cadmium germanium diphosphide chalcopyrite by DFT (r2SCAN) => lattice parameter a 5.761 Å, unit-cell parameter c 10.83 Å, theoretical density 4.564 g/cm3, average nearest-neighbor distance ⟨dNN⟩ 2.393 Å, average nearest-neighbor distance around Ge (CN = 4) 2.336 Å; vs experiment: a = 5.741, c = 10.775 Å, density 4.48 g/cm³ (chalcopyrite)
CrRh2 in P63/mmc, +2% biaxial strain parallel to (11-20) by DFT (r2SCAN) => lattice parameter a 2.685 Å, unit-cell parameter c 13.07 Å, theoretical density 10.65 g/cm3, average nearest-neighbor distance ⟨dNN⟩ 2.542 Å, shortest Cr nearest-neighbour distance 2.542 Å, largest Cr–ligand distance in the first coordination shell 2.685 Å
PdCu3 in I4/mmm by DFT (r2SCAN) => lattice parameter a 3.710 Å, unit-cell parameter c 7.202 Å, theoretical density 9.953 g/cm3, average nearest-neighbor distance ⟨dNN⟩ 2.585 Å
Al3NPAs in Imm2, uniaxial strain ε = +1% along [010] by DFT (r2SCAN) => lattice parameter a 3.675 Å, b lattice parameter 3.716 Å, unit-cell parameter c 15.06 Å, theoretical density 3.244 g/cm3, average nearest-neighbor distance ⟨dNN⟩ 2.185 Å, shortest N nearest-neighbour distance 2.021 Å
HgN2 in C2/m by DFT-PBEsol => lattice parameter a 3.398 Å, b lattice parameter 5.747 Å, unit-cell parameter c 7.714 Å, theoretical density 5.054 g/cm3, average nearest-neighbor distance ⟨dNN⟩ 1.851 Å, lattice angle β of the conventional cell 94.20 °
AgC2S2O6F6 (silver(II) trifluoromethanesulfonate) in P-1 by r2SCAN+D3(BJ) => lattice parameter a 4.887 Å, unit-cell parameter c 10.89 Å, theoretical density 2.936 g/cm3, average nearest-neighbor distance ⟨dNN⟩ 1.437 Å, average nearest-neighbor distance around S (CN = 3) 1.458 Å; vs experiment: a = 4.912, b = 5.114, c = 11.033 Å (on the paper's own axes)
SiC (carborundum) in P3m1, -1.5% biaxial strain parallel to (11-20) by hybrid DFT (HSE06) => lattice parameter a 3.043 Å, unit-cell parameter c 12.38 Å, theoretical density 3.320 g/cm3, average nearest-neighbor distance ⟨dNN⟩ 1.861 Å, shortest C nearest-neighbour distance 1.859 Å, largest C–ligand distance in the first coordination shell 1.874 Å; vs experiment: unstrained SiC (4-layer polytype, P63mc): density 3.21 g/cm³ (ceramic, sintered, mixed 4H/6H, powder with 0.6 wt% O)
Mg4Zn2S4TeSe in Cm by hybrid DFT (HSE06) => lattice parameter a 7.084 Å, b lattice parameter 12.14 Å, unit-cell parameter c 6.653 Å, theoretical density 3.267 g/cm3, average nearest-neighbor distance ⟨dNN⟩ 2.428 Å, lattice angle β of the conventional cell 90.16 °
CsHF in C2/m, at 1.5 GPa by DFT (r2SCAN) => lattice parameter a 5.749 Å, b lattice parameter 5.749 Å, unit-cell parameter c 8.007 Å, theoretical density 4.093 g/cm3, average nearest-neighbor distance ⟨dNN⟩ 1.914 Å, ΔV/V0 -12.20 %
Rb2NaRhI4Br2 in C2/m, at 2 GPa by DFT (r2SCAN) => lattice parameter a 12.96 Å, b lattice parameter 7.617 Å, unit-cell parameter c 6.857 Å, theoretical density 4.832 g/cm3, average nearest-neighbor distance ⟨dNN⟩ 2.767 Å, shortest Rb nearest-neighbour distance 3.320 Å
MgSn2Sb2 in Cmc21 by DFT-PBEsol => lattice parameter a 4.723 Å, b lattice parameter 17.18 Å, theoretical density 6.110 g/cm3, average nearest-neighbor distance ⟨dNN⟩ 2.978 Å
BaLaAgS3 in Cmcm by hybrid DFT (HSE06) => lattice parameter a 4.248 Å, b lattice parameter 13.80 Å, unit-cell parameter c 10.80 Å, theoretical density 5.041 g/cm3, average nearest-neighbor distance ⟨dNN⟩ 2.702 Å, average nearest-neighbor distance around Ag (CN = 4) 2.555 Å
In3Al3Sb2As4 in P3m1, -3% biaxial strain parallel to (11-20) by hybrid DFT (HSE06) => lattice parameter a 4.212 Å, unit-cell parameter c 20.34 Å, theoretical density 5.022 g/cm3, average nearest-neighbor distance ⟨dNN⟩ 2.525 Å, shortest Al nearest-neighbour distance 2.412 Å, largest Al–ligand distance in the first coordination shell 2.625 Å
K4Cu4SeS3 in Imm2, -2.4% biaxial strain parallel to (010) by hybrid DFT (HSE06) => lattice parameter a 3.955 Å, b lattice parameter 19.35 Å, unit-cell parameter c 6.859 Å, theoretical density 3.706 g/cm3, average nearest-neighbor distance ⟨dNN⟩ 2.610 Å, shortest Cu nearest-neighbour distance 2.210 Å
BaCO3 in Imm2 by hybrid DFT (HSE06) => lattice parameter a 4.138 Å, b lattice parameter 7.220 Å, unit-cell parameter c 5.416 Å, theoretical density 4.050 g/cm3, average nearest-neighbor distance ⟨dNN⟩ 1.569 Å; vs experiment: BaCO3 (witherite, Pnma): density 4.29 g/cm³
NiCu2Sn4 in C2/m, uniaxial strain ε = -1% along [001] by DFT (r2SCAN) => lattice parameter a 12.41 Å, b lattice parameter 4.155 Å, unit-cell parameter c 5.310 Å, theoretical density 8.302 g/cm3, average nearest-neighbor distance ⟨dNN⟩ 2.584 Å, shortest Ni nearest-neighbour distance 2.536 Å
Ni5ZnAl2 in Cmmm by DFT (r2SCAN) => lattice parameter a 6.678 Å, b lattice parameter 7.346 Å, unit-cell parameter c 3.673 Å, theoretical density 7.607 g/cm3, average nearest-neighbor distance ⟨dNN⟩ 2.447 Å
nine-layer rhombohedral barium ruthenium trioxide by DFT (r2SCAN) => lattice parameter a 5.752 Å, unit-cell parameter c 21.55 Å, theoretical density 6.934 g/cm3, average nearest-neighbor distance ⟨dNN⟩ 2.166 Å, shortest Ba nearest-neighbour distance 2.876 Å, largest Ba–ligand distance in the first coordination shell 2.982 Å; vs experiment: a = 5.737, c = 21.593 Å (9-layer polytype, single crystal, 90 K, single-crystal X-ray diffraction)
Ta2InC in R3m by DFT (r2SCAN) => lattice parameter a 3.131 Å, unit-cell parameter c 21.87 Å, theoretical density 13.11 g/cm3, average nearest-neighbor distance ⟨dNN⟩ 2.390 Å
Heusler ZrRu2Sn by DFT (r2SCAN) => lattice parameter a 6.434 Å, theoretical density 10.28 g/cm3, average nearest-neighbor distance ⟨dNN⟩ 2.786 Å, average nearest-neighbor distance around Sn (CN = 8) 2.786 Å
Nb3MoS8 in R3m, -1.5% biaxial strain parallel to (0001) by rVV10 => lattice parameter a 6.580 Å, unit-cell parameter c 18.33 Å, theoretical density 4.575 g/cm3, average nearest-neighbor distance ⟨dNN⟩ 2.460 Å, shortest Nb nearest-neighbour distance 2.470 Å, largest Nb–ligand distance in the first coordination shell 2.490 Å
wurtzite-derived Mg2PN3 by DFT (r2SCAN) => lattice parameter a 9.723 Å, b lattice parameter 5.653 Å, unit-cell parameter c 4.707 Å, theoretical density 3.122 g/cm3, average nearest-neighbor distance ⟨dNN⟩ 1.780 Å, shortest P nearest-neighbour distance 1.618 Å; vs experiment: a = 9.759, b = 5.635, c = 4.743 Å (diffraction, on the paper's own axes)
Pd4Cu in Fmmm by DFT (r2SCAN) => lattice parameter a 3.866 Å, b lattice parameter 3.868 Å, unit-cell parameter c 19.07 Å, theoretical density 11.39 g/cm3, average nearest-neighbor distance ⟨dNN⟩ 2.661 Å, average nearest-neighbor distance around Cu (CN = 12) 2.654 Å
vacancy-ordered double perovskite Rb2PdCl6 in Fm-3m by DFT (r2SCAN) => lattice parameter a 9.941 Å, theoretical density 3.314 g/cm3, average nearest-neighbor distance ⟨dNN⟩ 2.595 Å; vs experiment: a = 9.87 Å (cubic)